Calculated properties

HSE06+D3(BJ) gives C13H10P4O5 in C2 a calculated lowest direct band-gap energy E_dir of 3.064 eV.

r²SCAN gives CdSr2PtO5 in Immm (remark: doubtful: the gap is so narrow that the bands may be crossed or inverted) a calculated lowest direct band-gap energy E_dir of 1.102 eV.

M06-SX gives β-MoSi2 in P6222 (+1.6% biaxial strain in the (10-10) plane, other dimensions held) a calculated lowest direct band-gap energy E_dir of 1.352 eV.

PBEsol+D3 predicts that CH6N4O4 in P21/c (under 4 GPa pressure) has a calculated lowest direct band-gap energy E_dir of 1.371 eV.

r2SCAN0 predicts that Ba4SnGe3O12 in P1 ((001)-plane biaxial strain: -1%) has a calculated lowest direct band-gap energy E_dir of 5.776 eV.

HSE predicts that cadmium metatantalate in P42/mnm has a calculated lowest direct band-gap energy E_dir of 4.190 eV.

In the lab, LaHfNO2 (Pnma) shows a band gap of 3.35 eV. HSE06@PBE gives LaHfNO2 in Pmma a calculated lowest direct band-gap energy E_dir of 2.500 eV.

HSE gives BaLuLiTe3 in P21/m a calculated lowest direct band-gap energy E_dir of 1.606 eV.

r2SCAN+D3(BJ) predicts that arsenic trichloride in R-3 (under 8 GPa pressure) has a calculated lowest direct band-gap energy E_dir of 3.559 eV.

rev-vdW-DF2 predicts that MgTeMoO6 in P21212 ((001)-plane biaxial strain: +1%) has a calculated lowest direct band-gap energy E_dir of 3.030 eV.

r²SCAN gives HgZn3SeTe3 in Amm2 a calculated lowest direct band-gap energy E_dir of 0.466 eV.

rVV10 predicts that C14H4S12 in P-1 has a calculated lowest direct band-gap energy E_dir of 0.981 eV.

GGA-PBEsol gives CdTiSO6 in P-31c a calculated lowest direct band-gap energy E_dir of 2.343 eV.

PBEsol0 predicts that PtZrSnSe6 in P312 (on the lattice of HfZrSnSe6) has a calculated lowest direct band-gap energy E_dir of 2.001 eV.

As measured, AgAlSe2 (I-42d) has a band gap of 2.55 eV. HSEsol gives AgAlSe2 in P-4m2 a calculated lowest direct band-gap energy E_dir of 1.707 eV and a median optical transition energy of 6.369 eV.

HSE06+D3 gives C36H30Te6 in P-1 a calculated lowest direct band-gap energy E_dir of 1.749 eV.